Formula & Symmetry & System & experimental value & Functional & Remark & Result \\
\hline
orthorhombic SiGe & Pmma & - & - & GFN1-xTB (tight binding) & - & shear modulus (Hill average) 38.83 GPa; Young's modulus (Hill average) 99.76 GPa \\
GaTe & P63/mmc & - & GaTe (monoclinic layered, C2/m): band gap 1.66 eV (photoluminescence) & DFT (r2SCAN) & - & calculated band gap 0.00 eV \\
WMoO6 & P4mm & +2% biaxial strain in the (001) plane & - & DFT (PBE) & - & volume 14.7 Å³ per atom \\
tetragonal Li$_2$MnFeO$_4$ & I$\bar{4}$m2 & - & - & DFT (PBE) & - & density of states within about 0.2 eV of the Fermi level 0.455 states/eV per atom; spin polarisation near the Fermi level -44.09 %; largest spin moment on one atom 3.755 μB \\
Zn2Sc2O5 & P63/mmc & -2.25% biaxial strain in the (11-20) plane & - & rigid-ion Morse (force field) & - & volume 12.1 Å³ per atom \\
tetragonal Hf$_3$ZrO$_8$ & P$\bar{4}$m2 & +1% (110) biaxial strain & - & DFT (PBE) & - & mean electron effective mass 1.08 electron masses \\
antifluorite potassium telluride & - & - & volume 45.15 Å³/atom (diffraction) & DFT (LDA) & - & volume 41.5 Å³ per atom \\
Na4O8SSe & F222 & uniaxially strained by -3.6% along [100], zero transverse strain & - & r²SCAN+D3(BJ) & - & mean electron effective mass 0.65 electron masses \\
trigonal HgZn$_2$SeTe$_2$ & P3m1 & (0001) biaxial strain, ε$_∥$ = -3.6%, ε$_⊥$ = 0 & - & Stillinger-Weber (force field) & without LO-TO splitting & highest zone-center phonon frequency 327 cm⁻¹ \\
rhombohedral silver cobalt oxide & R$\bar{3}$m & ε = +1.5% along [0001], all other strain components zero & - & hybrid DFT (HSE06) & doubtful: the step to a band edge, which was taken from another method's bands, may not hold here & calculated smallest direct gap 3.293 eV \\
Sr2ScAsO6 & P4/mmm & - & - & DFT (PBEsol) & - & density 5.307 g/cm³; mean distance to the nearest neighbour 2.059 Å; lattice constant a 3.976 Å; lattice constant c 7.742 Å; mean distance from the As site to its 6 nearest neighbours 1.905 Å \\
zinc-blende ZnSe & F$\bar{4}$3m & +1% (001) biaxial strain & unstrained ZnSe (F-43m): volume 22.76 Å³/atom (diffraction) & DFT (PBEsol) & - & volume 22.6 Å³ per atom \\
hexagonal MgRh$_6$P$_4$ & P$\bar{6}$m2 & - & - & DFT (PBE) & - & density of states within about 0.4 eV of the Fermi level 0.438 states/eV per atom \\
monoclinic BaMgF$_2$Cl$_2$ & Cm & - & - & DFT (r2SCAN) & doubtful & hole mass (harmonic mean over directions) 2.163 m_e \\
tetragonal La$_2$FeCoSi$_2$ & P$\bar{4}$m2 & - & - & DFT (PBE) & - & volume 20.0 Å³ per atom \\
MoS2 & - & sheet, -1.6% biaxial strain in its plane & - & DFT (PBEsol) & - & energy relative to the unstrained cell 8.677 meV/atom; mean in-plane stress, positive in tension -2.956 N/m \\
orthorhombic MgSnAs$_2$ & Ima2 & - & - & DFT (r2SCAN) & - & density of states within about 0.2 eV of the Fermi level 0.440 states/eV per atom \\
Na4PNF2 & P3m1 & at 6 GPa & - & LAK & - & density of states within about 0.2 eV of the Fermi level 0.154 states/eV per atom \\
Pt3Pd4NiSi8 & Pm & +1.5% uniaxial strain along [100] & - & DFT (LDA) & - & longest distance from Pt to its first shell of neighbours 2.885 Å; mean transverse strain -0.491 % \\
monoclinic CuGaW$_2$O$_8$ & P2 & - & - & DFT (PBEsol) & without LO-TO splitting & highest zone-center phonon frequency 851 cm⁻¹ \\
tetragonal CoCuAl$_2$ & P4/mmm & - & - & revPBE & - & net magnetic moment 0.13 μB per atom \\
cubic Laves phase MgZn$_2$ & - & - & - & DFT (PBE) & - & density of states within about 0.2 eV of the Fermi level 0.225 states/eV per atom \\
delta-Ni$_5$Ga$_3$ & - & -2% [001] uniaxial strain & - & PET-OMAD-S (machine-learned potential) & - & energy relative to the unstrained cell 2.078 meV/atom; uniaxial stress, positive in tension -2.866 GPa \\
monoclinic Ta$_5$NbC$_3$ & Cm & -3% (100) biaxial strain & - & PET-MAD-S 1.6 (machine-learned potential) & - & energy relative to the unstrained cell 40.08 meV/atom; mean in-plane stress, positive in tension -16.15 GPa \\
tetragonal barium indium niobate & P4/mmm & - & - & DFT (PBE) & - & lattice constant a 4.170 Å; lattice constant c 8.519 Å; density 6.484 g/cm³; mean distance to the nearest neighbour 2.198 Å; shortest distance from In to its first shell of neighbours 2.085 Å; longest distance from In to its first shell of neighbours 2.325 Å \\
monoclinic In$_3$Cu$_5$O$_4$ & Cm & at 6 GPa & - & MACE-MPA-0 (machine-learned potential) & - & volume 15.2 Å³ per atom \\
trigonal praseodymium sesquioxide & P$\bar{3}$m1 & - & Pr2O3 (P321): volume 15.40 Å³/atom (diffraction) & DFT (PBEsol) & - & volume 14.5 Å³ per atom \\
monoclinic Al$_2$TaNbO$_8$ & Cm & -1.5% [010] uniaxial strain & - & SevenNet-l3i5 (machine-learned potential) & - & volume 12.1 Å³ per atom \\
tetragonal Ba$_2$CuCl$_4$I$_2$ & I4/mmm & - & - & MACE-MPA-0 (machine-learned potential) & - & formation energy -1.72 eV per atom \\
tetragonal GeGa$_2$Te$_4$ & I$\bar{4}$m2 & keeping the GeSb$_2$Te$_4$ lattice & - & DFT (PBE) & - & density of states within about 0.2 eV of the Fermi level 0.643 states/eV per atom \\
hexagonal boron arsenide & P6$_3$/mmc & -0.5% (0001) biaxial strain & unstrained BAs (zinc blende, F-43m): smallest direct gap 4.12 eV (300 K, spectroscopic ellipsometry) & r²SCAN+rVV10 & doubtful: the gap is so narrow that the bands may be crossed or inverted & calculated smallest direct gap 0.191 eV \\
corundum V2O3 & R-3c & +3% shear strain between [0001] and [1-100] & - & CHGNet 0.3.0 (machine-learned potential) & doubtful: it relaxed to a cell whose proportions differ from the given one's by over 8% & energy relative to the unstrained cell 0.571 meV/atom; shear stress 0.671 GPa \\